Calculated properties

Formula & Symmetry & System & Functional & Remark & ΔH$_{f}$ [eV atom⁻¹] & expt. \\
\hline
tetragonal AgNaHI & P4mm & - & PBE & - & -0.07 & - \\
tetragonal Cu$_{3}$Se$_{2}$ & P4mm & - & PET-OMat-S (machine-learned potential) & - & -0.09 & Cu3Se2 (P-421m): formation enthalpy = -98.9 kJ/mol, or -0.205 eV/atom (powder, 298.15 K, calorimetry) \\
tetragonal Ni$_{4}$MnFe$_{3}$ & I4/mmm & - & PBE & - & -0.04 & - \\
monoclinic Ti$_{2}$HfO$_{5}$ & Cm & - & MACE-MPA-0 (machine-learned potential) & - & -3.19 & - \\
tetragonal GaScN$_{2}$ & P4/mmm & - & PET-MAD-S 1.6 (machine-learned potential) & - & -1.14 & - \\
hexagonal NdFeAgSi$_{3}$ & P-6m2 & - & PET-OMat-S (machine-learned potential) & - & -0.22 & - \\
hexagonal ScBi$_{2}$AlO$_{6}$ & P-6m2 & - & LDA & - & -2.29 & - \\
NiRu2 & I4/mmm & - & MACE-MPA-0 (machine-learned potential) & - & 0.14 & - \\
orthorhombic PdNiSi$_{2}$ & Pmm2 & - & r2SCAN & doubtful: it includes the strain energy of another functional's geometry & -0.40 & - \\
tetragonal Ca$_{3}$LaSi$_{8}$ & P-4m2 & - & optB88-vdW & - & -0.41 & - \\
Li2CoNiO4 & Imma & started as Imma (form 1) & PBEsol & - & -1.48 & - \\
rhombohedral copper aluminum dioxide & R-3m & - & PBE+D3 & doubtful: it includes the strain energy of another functional's geometry & -1.85 & - \\
orthorhombic In$_{8}$P$_{3}$As$_{5}$ & Amm2 & ordered, space group Amm2, 42% unlike pairs & LAK & doubtful: it includes the strain energy of another functional's geometry & -0.44 & - \\
CsLaAsCl & R3m & - & PBEsol & - & -1.49 & - \\
hexagonal TaHfC$_{2}$ & P-6m2 & - & PBE & doubtful: it includes the strain energy of another functional's geometry & -0.24 & - \\
Heusler TmAg₂In & - & - & PBEsol & - & -0.34 & - \\
orthorhombic Co$_{4}$HfVSi$_{4}$ & Cmmm & - & PET-OMat-S (machine-learned potential) & - & -0.55 & - \\
Sn2SbAuTe5 & P3m1 & - & SCAN & doubtful: it includes the strain energy of another functional's geometry & -0.11 & - \\
GeTaVS6 & - & sheet & r2SCAN & doubtful: it includes the strain energy of another functional's geometry & -0.76 & - \\
Cr3AsF12 & Im-3m & - & PBE+U & - & -2.84 & - \\
trigonal Pd$_{3}$CuSn$_{4}$ & P-3m1 & - & PBE & - & -0.38 & - \\
trigonal GaAl$_{2}$BBi$_{4}$ & P3m1 & - & PET-OMat-S (machine-learned potential) & - & 0.37 & - \\
orthorhombic HfZr$_{2}$SiO$_{8}$ & Amm2 & - & r2SCAN & - & -3.37 & - \\
cubic MnPd$_{2}$Cu & Fm-3m & - & MS2 & doubtful: it includes the strain energy of another functional's geometry & -0.28 & - \\